DFT results

HSE06 run on MgCeSn [I4/mmm] finished: DOS within ~0.2 eV of EF = 0.326 states/eV per atom, spin polarization ratio near the Fermi energy = 16.65 %, largest single-site spin moment (m_max) = 1.052 Bohr magnetons [experiment: MgCeSn (Pnma): ordered moment 1.45 μB (for Ce, 2 K, neutron powder diffraction)]
SCAN run on rutile CrO2 [P42/mnm] (remark: not the ground state) finished: DOS within ~0.2 eV of EF = 0.317 states/eV per atom, largest single-site spin moment (m_max) = 2.066 Bohr magnetons
PBEsol+D3 run on CaCuSb [P63/mmc] finished: DOS within ~0.2 eV of EF = 0.134 states/eV per atom
HSEsol run on Sc2MgSi2 [P4/mbm], on the lattice of Sc2AlSi2 (remark: doubtful) finished: DOS within ~0.2 eV of EF = 0.299 states/eV per atom